First-principles data

AgAl5 in C2/m, Pd substituting for Ag, 1 in 6 / PBEsol / average DOS within approximately ±0.4 eV of the Fermi level: 0.343 states/eV per atom
Ti5NiBPbSi in No. 6 / MACE-MPA-0 (machine-learned potential) / V/N: 15.2 A^3/atom
TiMoN2 in P-6m2, C substituting for N, under +0.8% of biaxial strain in the (0001) plane, 12.5% C / PBE / unit-cell parameter a: 2.889 Å / unit cell dimension c: 5.581 Å / average distance from the dopant site to its 6 nearest neighbors: 2.173 Å / change in cell volume per atom: 0.241 %
8H-ZnS in P63mc, N substituting for S (site 4 of 4), 4.17% N / PBEsol (remark: doubtful) / net μ_spin per cell: 0.378 μB / maximum local spin moment: 0.059 μB
VCoSi in No. 216 / MACE-MPA-0 (machine-learned potential) / V/N: 13.6 A^3/atom [measured: VCoSi (Pnma): volume 12.23 Å³/atom (293 K, diffraction)]
anatase-type ZrO2 / PBE / shear modulus (VRH average): 39.83 GPa / Young's modulus E in the Hill approximation: 111.0 GPa / second-order elastic constant C11: 307.6 GPa / second-order elastic constant C12: 103.5 GPa / second-order elastic constant C13: 133.9 GPa / second-order elastic constant C33: 210.1 GPa [measured: ZrO2 (monoclinic, P21/c): shear modulus 96.3 GPa (polycrystal, 298 K); ZrO2 (phase not stated): Young's modulus 200 GPa]
ordered Hf0.25Ti0.75 in No. 194, (0001)-oriented surface, film thickness 7.0 Å / PBEsol / E_surf: 2.10 J m-2
D019 Mg0.75Cd0.25, (0001)-oriented surface, film thickness 10.1 Å / PBE (remark: doubtful) / electronic DOS g(E_F): 0.291 states/eV per atom
GeSiCSn in P3m1 / LDA / average DOS within approximately ±0.2 eV of the Fermi level: 0.074 states/eV per atom
HfPtSe2Te2, atomically thin sheet / rev-vdW-DF2 (remark: doubtful: the cells may differ in a second way, such as a distortion that only some of them made, so their differences needn't come from the stated change) / ionisation energy: 4.68 eV
B2 CoAl, (110)-oriented surface, film thickness 6.0 Å / PBEsol / electron work function: 4.91 eV
RuCuAl4 in No. 97, (100)-oriented surface, film thickness 11.9 Å / PBEsol / average nearest-neighbor distance: 2.492 Å / slab thickness d between the centres of the outermost atoms: 10.24 Å / minimum interatomic distance: 2.439 Å
MnFe in No. 123, (110)-oriented surface, film thickness 10.3 Å / LDA (remark: doubtful: it includes the strain energy of another functional's geometry) / E_surf: 3.98 J m-2
corundum-type In2O3, (0001)-oriented surface, film thickness 9.7 Å / HSE06@PBE / EA: 4.90 eV [measured: In2O3 (Ia-3): electron affinity 4.5 eV]
ordered ThSe0.5S2.5 in No. 6, atomically thin sheet, 1-layer slab / r2SCAN+D3(BJ) (remark: doubtful) / EA: 4.36 eV
orthorhombic MoGe2, (001)-oriented surface, film thickness 8.5 Å / PBE / average DOS within approximately ±0.2 eV of the Fermi level: 0.528 states/eV per atom
Cd3ZnS3Se in No. 156, neutral sulfur vacancy (site 2 of 3), 32-atom supercell, referenced to the pure elements / PET-OMAD-S (machine-learned potential) / ΔE_f: 2.65 eV
ordered GeS0.5Te0.5 in No. 160, (11-20)-oriented surface, film thickness 8.0 Å / LDA / EA: 4.24 eV
Ta2O5 in No. 59, (010)-oriented surface, film thickness 19.7 Å / PBEsol (remark: doubtful: it includes the strain energy of another functional's geometry) / E_surf: 0.89 J m-2
ordered Sc0.5In0.5N in No. 166, (10-10)-oriented surface, film thickness 3.8 Å / vdW-DF-C09 / ionisation energy: 4.48 eV
ordered Sn0.5Ge0.5S2 in No. 10, atomically thin sheet, 2L / LDA / theoretical smallest direct gap: 0.970 eV
InGaO3 in No. 148 / PBE / V/N: 11.6 A^3/atom [measured: InGaO3 (P63/mmc): volume 11.42 Å³/atom (diffraction)]
GaAl2As3 in No. 156 / PBE0@PBE / theoretical max. energy gap near E_F: 2.307 eV / theoretical energy gap between occupied and unoccupied states: 2.307 eV
CdZnIn4O8 in No. 216, oxygen-site nitrogen (next to 3 In and 1 Zn), 12.5% N-doped / r2SCAN (remark: doubtful) / maximum local spin moment: 0.506 μB